DFT results

formula & symmetry & system & functional & remark & result & experiment \\
\hline
Mn2FeSb & F-43m & - & PBEsol & doubtful & lowest optical phonon at the zone centre (negative if imaginary) 206.1 cm⁻¹ & - \\
orthorhombic Co2Pt3Al5 & Cmmm & on the lattice of Co2Ni3Al5 & PBEsol & - & net moment 0.04 μB/atom & - \\
TiInO3 & R3c & - & SevenNet-l3i5 (machine-learned potential) & without LO-TO splitting & top optical phonon 575 cm-1 & - \\
fcc Mo & - & - & PBE & - & density of states within about 0.2 eV of the Fermi level 1.300 states/eV per atom; mean Fermi velocity 5.314 10⁵ m/s & - \\
Cs2Pb2Cl3Br3 & Cm & - & LDA & - & lattice constant a 8.086 Å; lattice constant b 7.951 Å; lattice constant c 11.33 Å; density 4.679 g/cm³; mean distance to the nearest neighbour 2.983 Å; β of the conventional cell 90.18 ° & - \\
tetragonal TaHfN & P4/nmm & - & LAK & - & density of states within about 0.2 eV of the Fermi level 0.389 states/eV per atom & - \\
CsCuCl3 & C2221 & -0.5% biaxial strain in the (001) plane & PBEsol & - & mean electron mass 3.51 m_e & - \\
tetragonal HfO2 & - & +3% uniaxial strain along [100] & LDA & - & volume 10.6 Å³/atom & unstrained HfO2 (P21/c): volume 11.53 Å³/atom (diffraction) \\